| formula | space group | case | experiment | functional | remark | volume [Å³/atom] |
|---|---|---|---|---|---|---|
| CaZnAuAl | No. 36 | - | - | PET-OMat-S (machine-learned potential) | - | 20.2 |
| InTaO₄ | No. 216 | - | InTaO4 (P2/c): volume = 11.98 Å³/atom (diffraction) | SevenNet-0 (machine-learned potential) | - | 30.4 |
| Pb₄As₂ClBr | No. 10 | - | - | r²SCAN+rVV10+SOC | - | 29.4 |
| InNbO₄ | No. 65 | - | InNbO4 (P2/c): volume = 11.96 Å³/atom (diffraction) | HSE06 | - | 12.3 |
| Cd₂MnI₅Cl | No. 8 | +3% axial strain in the [100] direction | - | rVV10 | - | 34.5 |
| ZrMo₂O₈ | No. 31 | +2% axial strain in the [001] direction | unstrained ZrMo2O8 (Pmn21): volume = 17.87 Å³/atom (diffraction) | r²SCAN+SOC | - | 18.3 |
| TiPtNiZn | No. 119 | - | - | HSE06 | - | 13.5 |
| Ge₃C₅ | No. 1 | - | - | r2SCAN | - | 11.7 |
| InGa₂AlO₆ | No. 1 | - | - | PBE0 | - | 10.3 |
| CoB₂O₄ | No. 15 | - | - | PET-OMat-S (machine-learned potential) | not the ground state | 8.1 |
| Cu₂ZnGeTeSe₃ | No. 1 | - | - | PBEsol | - | 22.6 |
| MgGeN2 | R-3m | - | - | PET-OMAD-S (machine-learned potential) | - | 9.5 |
| Li₂LaAlO₄ | No. 121 | biaxially strained by +2.4% in the (110) plane | - | optB88-vdW | - | 11.8 |
| tetragonal scheelite BiVO₄ | - | biaxially strained by -1.5% in the (110) plane | unstrained BiVO4 (Pbcn): volume = 13.46 Å³/atom (diffraction) | r2SCAN | - | 12.5 |
| β-WP₂ | - | biaxially strained by -1% in the (001) plane | unstrained WP2 (Cmc21): volume = 14.64 Å³/atom (diffraction) | HISS | - | 14.2 |
| Zr₂AuZn | No. 123 | - | - | r2SCAN | - | 19.0 |